Ru2PtNi2Al5 (P4/mmm) by PET-OMat-S (machine-learned potential) => C44 97.88 GPa, νH 0.298, longitudinal sound speed in the polycrystalline material 5.890 km/s, transverse wave speed cT in a polycrystalline solid 3.158 km/s, θD from elastic constants 443.8 K
Ni2InSb (Pmn21), (100) surface, 5.7 Å film by PBE => work function 4.50 eV
SiO2 (C2, monoclinic), Sb-for-Si substitution (site 3 of 3), 1/8 substitution by PBE => unit cell dimension a 7.667 Å, cell parameter along the b axis 12.15 Å, unit cell dimension c 5.158 Å, average of the 4 shortest interatomic distances from the doping site 2.004 Å, relative change in mean atomic volume 0.725 %
AlIn3PAs3 (Amm2, orthorhombic) by SevenNet-l3i5 (machine-learned potential) => transverse wave speed cT in a polycrystalline solid 2.397 km/s, θD from elastic constants 264.5 K
Sc4InGaAl2O12 (R3, rhombohedral) by MACE-MPA-0+D3(BJ) (machine-learned potential) => mean atomic volume 10.7 Å^3/atom
Na3BN2 (P2_1/c, monoclinic), Si-for-B substitution, 1/4 substitution by PBE => total spin moment per cell 0.944 μB, maximum atom-resolved spin moment 0.138 μB
HfZr2Se6 (C2/m, monoclinic), free-standing 2D crystal, 2 layers thick by HSE06@PBE => calculated band gap 1.10 eV
InAl2P3 (Pmm2), neutral P vacancy (site 4 of 4), 24-atom cell, from the pure elements by PBE => formation enthalpy 4.30 eV
α-WSi2 by PBEsol => mean atomic volume 13.4 Å^3/atom [expt.: volume 13.48 Å³/atom (diffraction)]
PdSi (P4/nmm, tetragonal) by SevenNet-0 (machine-learned potential) => formation energy per atom -0.47 eV/atom [expt.: PdSi (Pnma): formation enthalpy -57.7 kJ/mol (298 K)]
AgBiMo2O8 (I-4), Pb substituting for Ag, 1 in 4 by LDA (remark: doubtful) => total spin moment per cell 0.000 μB, maximum atom-resolved spin moment 0.000 μB
BiSb3 (R3m, rhombohedral), Sn-for-Sb substitution (next to 6 Sb), 1/21 substitution by PBE => DOS near EF (about ±0.4 eV) 0.233 states/eV per atom